Simulation summary

Ta1 U2 [P6/mmm] was studied in DFT-r2SCAN, where its net magnetization equals 0.00 μ_B/atom.
C2 Cl2 O2 Os1 [C2/c] was studied in r2SCAN+rVV10, where its inter-chain binding energy per unit length equals 142 meV/Å.
Within r2SCAN+rVV10, Sb1 Te4 Tl3 [I-43m] is found to have an average volume per atom of 34.4 Å³ per atom.
Within r2SCAN+rVV10, Ag1 C2 Cu1 N2 [R-3m] is found to have a ΔE_f of 0.44 eV atom⁻¹.
Within DFT-PBE, Ag1 Ba2 O6 Ta1 [Fm-3m] is found to have a mass density of 7.47 g/cc, an energy above the lowest-energy combination of other phases of 85 meV per atom, a cohesive energy of 5.52 eV atom⁻¹ and a density of states at the Fermi level of 0.27 per eV per atom.
Li1 Te2 Y1 [P-3m1] was studied in r2SCAN+rVV10, where its average volume per atom equals 28.5 Å³ per atom.
Bi1 Cl3 O3 Sr3 [Pnma] was studied in r2SCAN+rVV10, where its bulk modulus K equals 39 GPa.
V2AlC MAX phase was studied in DFT-PBE, where its net magnetization equals 0.00 μ_B/atom.
Within DFT-r2SCAN, Cs1 Mn1 S1 Se1 [Immm] is found to have an average volume per atom of 32.1 Å³ per atom.
Within r2SCAN+rVV10, As1 Mn1 Na1 [P4/nmm] is found to have a ΔE_f of -0.67 eV atom⁻¹.
C3 Cl3 N3 O3 [R-3c] was studied in r2SCAN+D4, where its ΔE_f equals -0.30 eV atom⁻¹.
SnBr2 [Fm-3m] was studied in r2SCAN+rVV10, where its net magnetization equals 0.00 μ_B/atom.
Within r2SCAN+rVV10, Ba2P2S6 [P21/c] is found to have an average volume per atom of 25.5 Å³ per atom. Experimentally, it has a volume of 25.44 Å³/atom (diffraction).
La1 Mn3 O12 V4 [C2/m] was studied in PBE+U, where its highest magnetic moment on any atom equals 4.16 μ_B, its saturation magnetization equals 0.54 T, its absolute spin polarisation at the Fermi level equals 100 % and its energy by which FM order is favored over the best competing order equals -5 meV per magnetic atom.
Cr3 K1 S2 Se3 [P2_1/m] was studied in DFT-PBE, where its mass density equals 4.39 g/cc and its cohesive energy equals 3.79 eV atom⁻¹.
Os1 Ti3 [Pm-3n] was studied in DFT-r2SCAN, where its ΔE_f equals -0.32 eV atom⁻¹.